{"formula": "Ta3AsP2", "sg": "P-6m2", "case": "(11-20) surface, 8.3 Å film", "xc": "r2SCAN", "computed band gap [eV]": 0.0}
{"formula": "Cd2ZnTe3", "sg": "C2", "xc": "PBEsol", "directional harmonic mean hole mass ⟨1/mh*⟩⁻¹ [mₑ]": 0.158, "polycrystalline shear modulus in the Voigt-Reuss-Hill approximation [GPa]": 16.75, "polycrystalline Young's modulus (Hill) [GPa]": 44.59, "Poisson's ratio (Voigt–Reuss–Hill average)": 0.331, "longitudinal sound velocity vl (polycrystalline) [km s⁻¹]": 3.373}
{"formula": "Ge3N4", "sg": "I41/amd", "case": "Mo substituting for Ge (6-fold site), 1 in 12", "xc": "r2SCAN+rVV10", "substitution energy [eV]": 0.9}
{"formula": "Cu3Au-type SnNi3", "xc": "r2SCAN", "cell parameter a [Å]": 3.692, "calculated density [g/cm^3]": 9.725, "average nearest-neighbor distance [Å]": 2.611, "Sn–neighbour distance averaged over the 12 closest atoms [Å]": 2.611, "experiment": "a = 3.734 Å (single crystal, single-crystal X-ray diffraction)"}
{"formula": "NiCu2Al2", "sg": "Cm", "xc": "r2SCAN+rVV10", "atomic volume [Å³/atom]": 12}
{"formula": "Mg2B", "sg": "P-3m1", "case": "(11-20) facet, t_film = 9.4 Å", "xc": "HSE06", "computed band gap [eV]": 0.0}
{"formula": "double perovskite Ca2FeOsO6", "xc": "HSE06", "remark": "doubtful: the run may have ended in a false, metastable or unconverged electronic or spin state", "net magnetization [μ_B/atom]": 0.8}
{"formula": "CdZn3Se2Te2", "sg": "Amm2", "case": "neutral Se antisite on the Te site (SeTe) (next to 2 Cd and 2 Zn), 32-site supercell", "xc": "HSE06", "computed largest eigenvalue gap in the neighborhood of the Fermi level [eV]": 1.641, "computed electronic gap between occupied and empty levels [eV]": 1.641}
{"formula": "CaPd4P2", "sg": "P42/mnm", "xc": "r2SCAN", "atomic volume [Å³/atom]": 16}
{"formula": "MnP-type PtSi", "case": "substitutional W impurity at the Pt site (WPt), substituted fraction x = 1/16", "xc": "r2SCAN-L", "density of electronic states g(E) within roughly 0.4 eV on either side of the Fermi level [states/eV per atom]": 0.252}
{"formula": "RhPt5", "sg": "Cmmm", "case": "(100) facet, t_film = 3.9 Å", "xc": "HSE12", "computed band gap [eV]": 0.0}
{"formula": "Cd5ZnSe5Te", "sg": "P1", "case": "substitutional As impurity at the Se site (AsSe) (site 2 of 5), substituted fraction x = 1/10", "xc": "optB88-vdW", "computed largest eigenvalue gap in the neighborhood of the Fermi level [eV]": 0.451, "computed electronic gap between occupied and empty levels [eV]": 0.000}
{"formula": "Cs2KIrO6", "sg": "Fm-3m", "case": "substitutional Cl impurity at the O site (ClO), substituted fraction x = 1/24", "xc": "HSE06", "total spin magnetic moment of the cell [μB]": 1, "largest atomic spin magnetic moment [μB]": 0.515}
{"formula": "Hf2CoAu", "sg": "P21/m", "case": "(001) facet, t_film = 12.2 Å", "xc": "LDA", "remark": "doubtful: it includes the strain energy of another functional's geometry", "surface energy per unit area [J m-2]": 2.1}
{"formula": "tetragonal Rb2KInF6", "case": "substitutional Pb impurity at the In site (PbIn), substituted fraction x = 1/4", "xc": "GW (G₀W₀@r2SCAN)", "computed electronic gap between occupied and empty levels [eV]": 3.559}
{"formula": "Sr3NiAu", "sg": "C2/m", "case": "(110) facet, t_film = 12.0 Å", "xc": "PET-OMat-S (machine-learned potential)", "surface energy per unit area [J m-2]": 0.5}